DFT results

With HISS, we obtain for ordered Cd0.5Hg0.5S (space group No. 160) (at a pressure of 4.5 GPa) an average volume per atom of 23.8 Å^3/atom.
With r2SCAN, we obtain for Ga5AlP2As4 (space group R3) an average volume per atom of 21.9 Å^3/atom.
Calculations on Ti2W (space group Cmcm) with OFR2 yield an average volume per atom of 16.3 Å^3/atom.
Calculations on Ir4Ga3Ge (space group No. 123) with r2SCAN-L yield an average volume per atom of 14.3 Å^3/atom.
Calculations on Ba2CuSe3 (space group Immm) with r2SCAN yield an average volume per atom of 30.3 Å^3/atom.
With r2SCAN, we obtain for ordered Hg0.75Cd0.25S0.25Se0.75 (space group No. 160) an average volume per atom of 22.8 Å^3/atom.
Calculations on CuIn3As2Se2 (space group No. 115) with r2SCAN yield an average volume per atom of 26.6 Å^3/atom.
Calculations on Zn2Sb2O7 (space group C2/m) with r2SCAN+D3(BJ)-ATM yield an average volume per atom of 14.0 Å^3/atom.
With PBEsol, we obtain for Pt2Te (space group No. 194) an average volume per atom of 19.2 Å^3/atom.
With PBEsol, we obtain for CsK2LaI6 (space group R3) an average volume per atom of 50.9 Å^3/atom.
With PET-OMat-S (machine-learned potential), we obtain for BeO (space group Pm-3n) (at 15 GPa) an average volume per atom of 7.9 Å^3/atom. In the lab, BeO (P63mc) at ambient pressure shows a volume of 6.90 Å³/atom (diffraction).
With r2SCAN+D3(BJ), we obtain for Ba4Hf3O10 (space group No. 139) (at a pressure of 8 GPa) an average volume per atom of 14.6 Å^3/atom.
Calculations on Ga2BiSbS4 (space group No. 3) with PET-OMat-S (machine-learned potential) yield an average volume per atom of 22.9 Å^3/atom.
Calculations on ordered Mg0.5Cd0.5As2 (space group No. 22) with LDA yield an average volume per atom of 23.3 Å^3/atom.
With SevenNet-l3i5 (machine-learned potential), we obtain for Au2Ag3 (space group No. 166) an average volume per atom of 18.0 Å^3/atom.
Calculations on Ga7Sb5As2 (space group No. 160) (at a pressure of 2 GPa) with PBEsol yield an average volume per atom of 26.0 Å^3/atom.
With r2SCAN, we obtain for ordered CsCaAs0.5P0.5 (space group No. 99) an average volume per atom of 36.1 Å^3/atom.
With HSE06, we obtain for Hf2GaN (space group No. 194) an average volume per atom of 15.4 Å^3/atom.
Calculations on Ni2Ge (space group P63/mmc) (-1% biaxial strain in the (11-20) plane) with r2SCAN+rVV10 yield an average volume per atom of 11.3 Å^3/atom.
With HISS+SOC, we obtain for ordered In0.75Al0.25As0.5Sb0.5 (space group No. 156) (at a pressure of 2 GPa) an average volume per atom of 28.7 Å^3/atom.
Calculations on RbMg4As3 (space group No. 123) with PET-OMat-S (machine-learned potential) yield an average volume per atom of 26.6 Å^3/atom.
Calculations on ZrPb2S5Se (space group No. 156) with LDA yield an average volume per atom of 22.7 Å^3/atom.
With r2SCAN, we obtain for Ti2TaMo2 (space group No. 166) an average volume per atom of 16.4 Å^3/atom.
Calculations on BaSr2NiSi2O8 (space group P-3m1) with rigid-ion Morse (force field) yield an average volume per atom of 13.5 Å^3/atom.